Calculated properties

## orthorhombic ZrP2 [No. 62]
DFT-LDA results
remark: doubtful: it includes the strain energy of another functional's geometry
ΔEf: -1.14 eV atom⁻¹

## trigonal ordered PbS0.5Se0.5 [No. 156], (11-20) facet, 5.0 Å slab
DFT (PBEsol) results
electron affinity (EA): 2.80 eV

## rhombohedral ordered LiTa0.5Nb0.5O3 [No. 146]
DFT (PBE) results
ρ: 5.868 g cm⁻³
mean NN distance: 1.938 angstrom
unit-cell parameter a: 5.190 angstrom
lattice parameter c: 13.96 angstrom
average distance from Ta to its 6 nearest neighbors: 2.012 angstrom
average distance from Nb to its 6 nearest neighbors: 2.014 angstrom

## tetragonal ordered Al0.5Ga0.5P [No. 115], P_Ga^0, 32-atom supercell, referenced to the pure elements
PET-MAD-S 1.6 (machine-learned potential) results
formation enthalpy: 2.43 eV

## GaAlNAs [Pmm2], C substituting for N, 12.5% C
r2SCAN+D4 results
density of states within about 0.4 eV of the Fermi energy: 0.142 states/eV per atom

## zinc-blende TaC
DFT (PBE) results
mean atomic volume: 14.1 Å³/atom
measured: TaC (Fm-3m): volume = 11.04 Å³/atom (diffraction)

## monoclinic HfGeO4 [No. 7]
DFT (PBE) results
me*: 0.53 m₀

## monoclinic ordered Cs0.5Rb0.5InTe2 [No. 5], Se_Te (site 2 of 2), 1 of 16 replaced
HSE06 hybrid DFT results
calculated widest gap in the density of states around EF: 2.297 eV
calculated HOMO-LUMO energy gap ΔEHL: 2.297 eV

## rhombohedral MnSe [No. 166], Sb_Se, 1 of 14 replaced
rSCAN results
remark: doubtful: it includes the strain energy of another functional's geometry
substitutional energy: 2.90 eV

## orthorhombic ordered In0.5Ga0.5Sb0.25P0.75 [No. 35]
MACE-MPA-0 (machine-learned potential) results
ΔEf: -0.23 eV atom⁻¹

## monoclinic ordered Hf0.4Zr0.6N [No. 12], (100) facet, 18.5 Å slab
DFT (PBEsol) results
WF: 4.02 eV

## monoclinic ordered Zn0.5Cd0.5Al2Se4 [No. 5]
mBJ results
me*: 0.25 m₀